Computed values

r2SCAN run on tetragonal ThMo2Ge2C (space group #123) finished: B_0 = 188 GPa
r2SCAN+rVV10 run on Cs3ZnBr5 (space group I4/mcm) finished: B_0 = 14 GPa
r2SCAN run on trigonal TiW2 (space group #164) finished: B_0 = 239 GPa
r2SCAN run on monoclinic Co16Ru47Ga (space group #8) finished: B_0 = 284 GPa
r2SCAN run on tetragonal RbNa8Ag4 (space group #139) finished: B_0 = 17 GPa
r2SCAN+rVV10 run on NaSn4Se5 (space group I4/m) finished: B_0 = 51 GPa
r2SCAN run on tetragonal Ta4NiB (space group #125) finished: B_0 = 242 GPa
r2SCAN run on tetragonal MgAg5Zn4 (space group #123) finished: B_0 = 97 GPa
r2SCAN+rVV10 run on orthorhombic BaInBi (space group #62) finished: B_0 = 32 GPa
r2SCAN run on monoclinic BaFe3As3 (space group #11) finished: B_0 = 51 GPa
r2SCAN run on orthorhombic Dy3Ni4Sn4 (space group #71) finished: B_0 = 103 GPa
r2SCAN run on tetragonal MgMn2O4 (space group #141) finished: B_0 = 144 GPa; vs experiment: MgMn2O4 (tetragonal spinel, I41/amd): bulk modulus 156 GPa (high-pressure synchrotron powder XRD)